Calculated properties

| Compound | Symmetry | Case | Functional | Remark | Result | measured |
|---|---|---|---|---|---|---|
| Ca2ScAuO6 | Fm-3m | - | r2SCAN | doubtful | hole mass (harmonic mean over directions) 2.052 m_e | - |
| spinel CdAl2O4 | Fd-3m | - | PBEsol | - | lowest optical phonon at the zone centre (negative if imaginary) 136.5 cm⁻¹; mean electronic relative permittivity 3.769; long-wavelength refractive index (mean over directions) 1.941; birefringence (extraordinary less ordinary index) 0.000 | - |
| rhombohedral CsTl2BiF6 | R3 | - | HSE06 | - | theoretical smallest direct gap 5.522 eV | - |
| monoclinic PBiO5 | C2/c | - | vdW-DF | doubtful | electron effective mass 2.19 m_e | - |
| orthorhombic MnTe | Cmc21 | +1.6% [100] uniaxial strain | LMBJ | - | magnetic moment 0.0 μB/atom | - |
| monoclinic TiTa | P21/m | - | HSE06 | doubtful: it includes the strain energy of another functional's geometry | formation energy 0.1 eV/atom | - |
| monoclinic RbSnH | P21/m | - | HSE06 | - | theoretical smallest direct gap 0.943 eV | - |
| PdPtSi | F-43m | - | BLYP | - | density of states within about 0.2 eV of the Fermi level 0.499 states/eV per atom; mean Fermi velocity 6.379 10⁵ m/s | - |
| monoclinic SrGa4S7 | C2/c | - | HSE06 | - | formation energy -1.1 eV/atom | - |
| tetragonal MgAg2SnS4 | I-42m | - | PET-OMAD-S (machine-learned potential) | - | volume 23 Å³/atom | - |
| tetragonal BaAg3Si | I4mm | - | HSE06 | - | theoretical band gap 0.0 eV | - |
| LuPO4 | P4/nbm | - | MACE-MPA-0 (machine-learned potential) | without LO-TO splitting | highest zone-center phonon 958 cm-1 | LuPO4 (I41/amd): highest zone-centre phonon 1067 cm⁻¹ (295 K, micro-Raman) |
| rhombohedral Ca2AuN | R-3m | - | r2SCAN | - | theoretical band gap 0.9 eV | - |
| monoclinic MgZn5TeSSe4 | Cm | - | r2SCAN | - | static dielectric constant 9 | - |
| HfAuGa | F-43m | - | PBEsol | - | elastic constant C44 73.67 GPa; Poisson's ratio (Hill average) 0.321; longitudinal speed of sound in a polycrystal 4.123 km/s; transverse speed of sound in a polycrystal 2.117 km/s; elastic Debye temperature 261.4 K | - |
| tetragonal NaAcPb2S4 | I4/mmm | - | r2SCAN | - | lattice constant a 5.979 Å; lattice constant c 12.01 Å; density 6.131 g/cm³; mean distance to the nearest neighbour 2.988 Å; mean distance from S to its 6 nearest neighbours 2.994 Å | - |
| tetragonal V3Mo2Pd | P4/mmm | - | PBEsol | - | volume 14 Å³/atom | - |
| ZrAuZn4 | P6/mmm | -0.8% biaxial strain in the (11-20) plane | HSE06 | - | theoretical band gap 0.0 eV | - |
| MgIn2GeN4 | I-4 | - | PET-MAD-S 1.6 (machine-learned potential) | without LO-TO splitting | highest zone-center phonon 680 cm-1 | - |
| orthorhombic Ca2ZnPAs | Cmc21 | - | r²SCAN+D3(BJ) | doubtful: it includes the strain energy of another functional's geometry | formation energy -1.2 eV/atom | - |
| triclinic RbInBr6 | P1 | - | PBEsol | - | volume 39 Å³/atom | - |
| trigonal Mo2RuAl9 | P312 | - | PBEsol | - | density of states within about 0.4 eV of the Fermi level 0.398 states/eV per atom; shear modulus (Hill average) 81.78 GPa; Young's modulus (Hill average) 206.0 GPa; elastic constant C11 237.1 GPa; elastic constant C12 96.24 GPa; elastic constant C13 89.81 GPa | - |
| MgCdGe2P3As | P1 | - | SevenNet-l3i5+D3(BJ) (machine-learned potential) | - | volume 23 Å³/atom | - |
| orthorhombic SnSi3 | Cmcm | -1.5% equibiaxial strain in (100) | HSE06 | - | theoretical band gap 0.0 eV | - |
| monoclinic Rb2KTlCl4 | P2/m | - | HLE16 | doubtful | hole mass (harmonic mean over directions) 3.290 m_e | - |
| orthorhombic Cd3ZnTe2S2 | Pmm2 | - | WC | doubtful: it includes the strain energy of another functional's geometry | formation energy -0.5 eV/atom | - |
| tetragonal MgInZr8Ag2 | I4/mmm | - | HISS | - | volume 22 Å³/atom | - |
| V4AuCuC2 | P-6m2 | - | HISS | - | density of states within about 0.2 eV of the Fermi level 0.535 states/eV per atom | - |
| fluorite-type LaH2 | Fm-3m | +2% biaxial strain in the (110) plane | HSE06 | - | volume 15 Å³/atom | unstrained LaH2 (Fm-3m): volume 15.17 Å³/atom (diffraction) |
| Ag2AuCu | P4/mmm | - | r2SCAN | - | theoretical band gap 0.0 eV | - |
| tetragonal HfTiZn2 | P4mm | - | PBEsol+DMFT | - | largest lasting moment of a d shell in the paramagnet 0.261 μB; largest instantaneous moment of a d shell 1.675 μB; mass enhancement of the quasiparticles 1.170 | - |
| HfSnGe2O8 | Pmmm | - | LDA | - | theoretical band gap 1.3 eV | - |